With rVV10, we obtain for TiZr2S2Se4 [P3m1] (P = 0.5 GPa) a volume per atom of 23.5 Å3/atom. With r2SCAN+D3(BJ), we obtain for C24H20Si [P-42_1c] (-0.5% equibiaxial strain in (110)) a volume per atom of 9.4 Å3/atom. Experimentally, unstrained C24H20Si (P-421c) has a volume of 10.29 Å³/atom (293 K, diffraction). With PET-OMat-S (machine-learned potential), we obtain for U2Pt2Sn [P4/mbm] a volume per atom of 22.1 Å3/atom. Calculations on Hf3ZrRu4 [C2/m] with r2SCAN meta-GGA yield a DOS within ~0.4 eV of EF of 0.253 states/eV per atom and a relative energy vs. Pmmm ordering of -0.061 meV atom⁻¹. With r2SCAN meta-GGA, we obtain for BaHfAs2O8 [P-3m1] (on the lattice of BaHfP2O8) a nearest-neighbor distance averaged over all atoms of 1.791 Å and a mean distance between the arsenic site and the 4 closest atoms of 1.667 Å. Calculations on InSH [Pm] (uniaxial [001] strain of +2%) with r2SCAN+D4 yield a calculated smallest direct gap of 2.009 eV. With PET-OMAD-S (machine-learned potential), we obtain for InAl3N2As2 [Cmm2] (remark: doubtful: it relaxed to a cell whose proportions differ from the given one's by over 8%) a volume per atom of 16.9 Å3/atom. Calculations on MnCu14Ge [P4/mmm] with DFT (PBEsol) yield a net magnetic moment μ of 0.25 Bohr magnetons per atom. With r2SCAN meta-GGA, we obtain for SiC2N4 [Pn-3m] (+3.6% equibiaxial strain in (111)) a photon energy at which the absorption coefficient reaches 10 μm⁻¹ of 4.858 eV, a reflectance at 589 nm of 6.932 %, a n at 589 nm of 1.715, an extinction coefficient k at 589 nm of 0.000, a n at 193 nm of 1.684 and an extinction coefficient k at 193 nm of 1.229. With TM, we obtain for MgFePdPt [Pmma] (Pmma configuration, 100% heteroatomic pairs) a net magnetic moment μ of 0.88 Bohr magnetons per atom. Calculations on Li4CuBr5 [R3m] (+1% uniaxial strain along [11-20]) with PET-MAD-S 1.6 (machine-learned potential) yield an E_strain of 0.188 meV atom⁻¹ and a uniaxial tensile stress (negative in compression) of 0.238 GPa. With PBEsol+DMFT, we obtain for HfZrV2Se8 [P2/m] (P = 2 GPa) a largest screened d-shell local moment in the paramagnetic phase of 0.924 Bohr magnetons, a maximum short-time (τ = 0) d-shell moment of 1.998 Bohr magnetons and a mass enhancement m*/m of 1.831.